Computed values

At the r²SCAN+U ΔSCF, scaled to measurement level, Sc2Ba3O5I2 [I4/mmm] shows an estimated energy of the first Ce³⁺ 4f–5d absorption band of 3.22 eV.
At the r²SCAN+U ΔSCF, scaled to measurement level, Lu2SCl4 [C2/c] shows an estimated energy of the first Ce³⁺ 4f–5d absorption band of 3.37 eV.
According to r²SCAN+U ΔSCF, scaled to measurement, Gd2Si2O7 [P2_1/c] has an estimated energy of the first Ce³⁺ 4f–5d absorption band of 3.46 eV.
At the r²SCAN+U ΔSCF, scaled to measurement level, Zr3Ca4BaRb6O14 [C2] shows an estimated energy of the first Ce³⁺ 4f–5d absorption band of 1.97 eV.
According to PBEsol ΔSCF, scaled to measurement, YLuCaO4 [Pnma] has an estimated energy of the first Ce³⁺ 4f–5d absorption band of 2.40 eV.
According to r²SCAN+U ΔSCF, scaled to measurement, KBa2O5As [I4/mcm] (remark: in a strongly distorted host) has an estimated energy of the first Ce³⁺ 4f–5d absorption band of 2.77 eV.
At the PBEsol ΔSCF, scaled to measurement level, Ba4SrH4(CN2)3 [P4/mbm] shows an estimated energy of the first Ce³⁺ 4f–5d absorption band of 1.94 eV.
At the PBEsol ΔSCF, scaled to measurement level, Ba2LuSi2O2S4F3 [P4/mmm] shows an estimated energy of the first Ce³⁺ 4f–5d absorption band of 2.70 eV.
According to r²SCAN+U ΔSCF, scaled to measurement, CaZnS2O8 [P-4n2] has an estimated energy of the first Ce³⁺ 4f–5d absorption band of 4.11 eV.
According to r²SCAN+U ΔSCF, scaled to measurement, CaSrBaH4F2 [I4mm] has an estimated energy of the first Ce³⁺ 4f–5d absorption band of 1.80 eV.
At the r²SCAN+U ΔSCF, scaled to measurement level, SrSnP2O8 [C2/c] shows an estimated energy of the first Ce³⁺ 4f–5d absorption band of 4.11 eV.
According to PBEsol ΔSCF, scaled to measurement, RbGdSiC4N8 [I-4] has an estimated energy of the first Ce³⁺ 4f–5d absorption band of 3.34 eV.